[PBEsol+DMFT] Fe2PtAu [P4/mmm, no. 123]: largest lasting magnetic moment of any d shell in the paramagnetic regime = 2.622 μ_B, max. instantaneous d moment = 2.813 μ_B
[r2SCAN+rVV10] SnS2 [R-3m, no. 166]: calculated widest DOS gap near the Fermi level E_F = 1.677 eV, calculated E_gap (HOMO-LUMO) = 1.677 eV; vs observed: SnS2 (2H polytype, hexagonal layered, P-3m1): band gap = 2.25 eV (single crystal, 300 K, FTIR optical absorption)
[hybrid DFT (HSE06)] ZrCuGa(110) [F-43m, no. 216], 10.5 Å thick (remark: doubtful: it includes the strain energy of another functional's geometry): surface energy per unit area = 2.1 J/m^2
[PET-OMat-S (machine-learned potential)] Ni3Ti-type TiPt3(0001), 11.2 Å thick: surface energy per unit area = 1.7 J/m^2